formula & symmetry & functional & cell volume per atom [Å³ per atom] & experimental value \\
\hline
tetragonal SnO$_{2}$ (stannic oxide) & I-42d & r2SCAN meta-GGA & 22.4 & SnO2 (P42/mnm): volume = 11.91 Å³/atom (diffraction) \\